Relaxed structures from a DFT study of InN (P63mc) with Se on 1.39% of the N sites (4.5×10²⁰ cm⁻³); periodic array of neutral dopants, at the undoped r2SCAN lattice

They can include metastable forms, forms that only their symmetry keeps from distorting, and reference structures, such as a clean host or a free molecule. Many lattices were held, and may come from another functional.

A doped cell (72 In, 71 N and 1 Se atoms), relaxed in r2SCAN on the undoped crystal's lattice:
144
Lattice="0 12.2887 0 -10.6423 6.1444 0 0 0 17.1656" pbc="T T T"
Se 0 2.048 2.105
N -1.809 5.189 2.149
N -7.018 8.189 2.149
N -3.547 8.192 2.128
N -1.815 11.2 2.149
N -8.833 11.333 2.149
N -7.095 14.337 2.128
N -3.624 14.333 2.149
N -8.827 17.344 2.149
N -5.302 5.109 2.157
N 0 8.215 2.157
N -5.341 11.253 2.157
In -3.532 4.088 2.86
In -5.259 7.148 2.853
In -1.787 7.233 2.853
In -7.11 10.232 2.86
In -3.597 10.197 2.853
In 0 10.258 2.86
In -5.384 13.292 2.853
In -8.855 13.377 2.853
In -7.046 16.341 2.853
In 0 4.456 2.984
In -8.557 6.988 2.984
In -2.086 13.133 2.984
N -3.543 4.094 5.028
N -5.317 7.168 5.021
N -1.775 7.173 5.021
N -7.099 10.238 5.028
N -3.55 10.237 5.021
N 0 10.246 5.028
N -8.867 13.317 5.021
N -5.326 13.312 5.021
N -7.092 16.382 5.021
N 0 4.136 5.091
N -8.834 7.149 5.091
N -1.808 13.293 5.091
In 0 2.048 5.685
In -5.322 5.121 5.717
In -3.547 8.192 5.728
In 0 8.191 5.717
In -5.32 11.265 5.717
In -7.095 14.337 5.728
In -1.8 5.139 5.76
In -7.065 8.206 5.76
In -1.777 11.232 5.76
In -8.842 11.284 5.76
In -3.577 14.35 5.76
In -8.865 17.377 5.76
N 0 2.048 7.859
N -5.323 5.121 7.879
N -1.779 5.126 7.914
N -7.088 8.194 7.914
N -3.547 8.192 7.888
N 0 8.19 7.879
N -8.864 11.27 7.914
N -5.319 11.266 7.879
N -1.776 11.258 7.914
N -7.095 14.337 7.888
N -3.555 14.339 7.914
N -8.867 17.402 7.914
In -1.768 1.027 8.575
In -7.085 4.092 8.585
In -3.557 4.102 8.586
In 0 4.09 8.575
In -8.874 7.172 8.575
In -5.313 7.162 8.585
In -1.772 7.179 8.585
In -7.086 10.246 8.586
In -3.557 10.237 8.585
In 0 10.23 8.586
In -8.87 13.323 8.585
In -5.33 13.306 8.585
N -1.771 1.025 10.749
N -7.085 4.092 10.746
N -3.555 4.101 10.743
N 0 4.094 10.749
N -8.871 7.17 10.749
N -5.312 7.162 10.746
N -1.773 7.179 10.746
N -7.087 10.245 10.743
N -3.557 10.236 10.746
N 0 10.231 10.743
N -8.869 13.323 10.746
N -5.33 13.307 10.746
In 0 2.048 11.443
In -5.322 5.121 11.444
In -1.783 5.128 11.408
In -7.083 8.197 11.408
In -3.547 8.192 11.441
In 0 8.191 11.444
In -8.859 11.272 11.408
In -5.32 11.265 11.444
In -1.776 11.253 11.408
In -7.095 14.337 11.441
In -3.559 14.341 11.408
In -8.867 17.397 11.408
N 0 2.048 13.64
N -5.32 5.12 13.609
N -1.797 5.138 13.573
N -7.068 8.204 13.573
N -3.547 8.192 13.607
N 0 8.194 13.609
N -1.777 11.236 13.573
N -8.846 11.282 13.573
N -5.322 11.264 13.609
N -7.095 14.337 13.607
N -3.574 14.348 13.573
N -8.865 17.38 13.573
In 0 4.154 14.198
In -8.818 7.139 14.198
In -1.824 13.284 14.198
In -7.089 4.092 14.289
In -3.546 4.095 14.287
In -5.315 7.166 14.289
In -1.774 7.175 14.289
In -7.096 10.24 14.287
In -3.553 10.237 14.289
In 0 10.242 14.287
In -8.868 13.319 14.289
In -5.327 13.31 14.289
N 0 4.153 16.371
N -8.82 7.14 16.371
N -1.823 13.284 16.371
N -7.089 4.098 16.458
N -3.536 4.09 16.463
N -5.32 7.162 16.458
N -1.769 7.173 16.458
N -7.106 10.234 16.463
N -3.554 10.242 16.458
N 0 10.253 16.463
N -8.873 13.317 16.458
N -5.323 13.306 16.458
In 0 2.048 16.677
In -8.862 5.121 17.139
In -5.313 5.116 17.148
In -1.769 5.126 17.139
In -7.092 8.186 17.139
In -3.547 8.192 17.127
In 0 8.201 17.148
In -8.873 11.27 17.139
In -5.329 11.26 17.148
In -1.781 11.266 17.139
In -7.095 14.337 17.127
In -3.55 14.33 17.139
